Simulation summary

| formula | symmetry | case | functional | volume per atom [A^3/atom] | lab value |
|---|---|---|---|---|---|
| MgAuGe | Imm2 | no spin | r²SCAN | 18.4 | - |
| Cs3Ge3BrCl8 | Amm2 | - | r2SCAN+rVV10 | 30.8 | - |
| NiGeSi₂P₄ | I-42m, #121 | - | r²SCAN | 17.8 | - |
| ZrN₂ | I4/mcm, #140 | - | r2SCAN+rVV10 | 10.0 | - |
| CaLu₂Se₄ | R-3m, #166 | - | HSE06+D3 | 25.4 | - |
| α-Li₃CrF₆ | - | - | r2SCAN+U | 9.9 | - |
| CaSnI₄ | Pmm2, #25 | - | rev-vdW-DF2 | 41.2 | - |
| Sr₂BeWN₄ | I-4, #82 | - | r²SCAN | 14.3 | - |
| LiCaCl₃ | C2/m, #12 | - | r²SCAN | 25.1 | - |
| WMnP₂ | P-3m1, #164 | - | r²SCAN | 13.8 | - |
| Y₃AsS₂ | Immm, #71 | - | PBEsol | 21.5 | - |
| CaAlSiH | P3m1 | - | r2SCAN+rVV10 | 17.2 | - |
| La₄Lu | R-3m, #166 | - | r2SCAN+rVV10 | 35.4 | - |
| Ba₃BiO | Pm-3m, #221 | - | r²SCAN | 32.3 | - |
| La₂IrI₂ | P-3m1, #164 | - | r2SCAN+rVV10 | 34.6 | - |
| Rh₃ZnGa₂ | P-3m1, #164 | - | r²SCAN | 13.4 | - |
| CaNiGa2 | Cmcm | - | r²SCAN | 18.7 | volume = 18.29 Å³/atom (293 K, diffraction) |
| MnPd₃N | Pm-3m, #221 | - | r²SCAN | 14.0 | - |
| BaPd₂P₂ | I4/mmm, #139 | - | r2SCAN+rVV10 | 20.7 | - |
| LiHg2Cd | Cmcm | - | r²SCAN | 20.3 | - |
| CaBiO3 | R3 | - | r2SCAN+rVV10 | 14.8 | - |
| AgZnF₃ | R-3c, #167 | - | r²SCAN | 12.4 | AgZnF3 (Pm-3m): volume = 11.77 Å³/atom (diffraction) |
| K₃Ba₂Bi₃ | I4cm, #108 | - | r2SCAN+rVV10 | 43.2 | - |
| iron(II) telluride (FeTe) | Amm2, #38 | - | r²SCAN | 21.6 | FeTe (P63/mmc): volume = 17.67 Å³/atom (diffraction) |
| ThSbAs | Pnma, #62 | - | r²SCAN | 27.1 | - |
| Ba₂ZnAs₂ | Ibam, #72 | - | r2SCAN+rVV10 | 30.2 | volume = 30.14 Å³/atom (200 K, diffraction) |
| Zr3C2 | Fddd | - | r²SCAN | 15.7 | - |
| Ca₂Al₇Si | P4mm, #99 | - | r²SCAN | 20.6 | - |
| SrLaAgBr₆ | P-6, #174 | - | r²SCAN | 29.0 | - |
| Ba₄Ti₃GeO₁₂ | R3m, #160 | - | r²SCAN | 12.7 | - |
| lutetium orthophosphate (LuPO₄) | P6₂22, #180 | - | r²SCAN | 13.6 | LuPO4 (I41/amd): volume = 11.44 Å³/atom (298 K, diffraction) |
| SrAu2Ge2 | P4/nmm | - | r²SCAN | 21.5 | SrAu2Ge2 (I4/mmm): volume = 21.05 Å³/atom (diffraction) |